Calculated properties

tetragonal SrSnP in P4/nmm
functional: HSE06 + SOC
ratio of a-axis electrical conductivity to relaxation time at 300 K without doping: 530 ×10¹⁸ per Ω m s
ratio of a-axis electrical conductivity to relaxation time at 600 K without doping: 530 ×10¹⁸ per Ω m s
ratio of a-axis electrical conductivity to relaxation time at 900 K without doping: 530 ×10¹⁸ per Ω m s
intrinsic c-axis conductivity normalised by the relaxation time τ at 300 K: 71 ×10¹⁸ per Ω m s
intrinsic c-axis conductivity normalised by the relaxation time τ at 600 K: 70 ×10¹⁸ per Ω m s
intrinsic c-axis conductivity normalised by the relaxation time τ at 900 K: 69 ×10¹⁸ per Ω m s

triclinic AsTeSe2 in P1
functional: r²SCAN+rVV10
remark: without LO-TO splitting
highest optical phonon frequency at Γ: 270 cm-1

tetragonal scheelite BiVO4, T/K = 300
functional: DFT (r2SCAN)
lattice thermal conductivity: 1.6 W/m-K
monoisotopic lattice thermal conductivity: 1.6 W/m-K
lattice thermal conductivity at a grain size of 100 nm: 1.6 W/m-K
thermal diffusivity of the lattice: 0.65 mm²/s
volumetric heat capacity at constant volume: 2.52 MJ/(m³ K)
mode-heat-capacity-weighted average anharmonic linewidth as a percentage of frequency: 6.7
experiment: BiVO4 (C2/c): thermal conductivity 1.74 W/(m K) (polycrystal, 96% dense, 295 K, laser flash diffusivity with DSC heat capacity)

ErVO4 in I41/a, at 600 K
functional: DFT (r2SCAN)
cubic anharmonicity of the forces at classical thermal amplitudes as a percentage of the harmonic term: 20
percentage of the inverse lifetime of heat-carrying phonons due to four-phonon collisions: 7
percentage contribution of tunneling to thermal conductivity: 16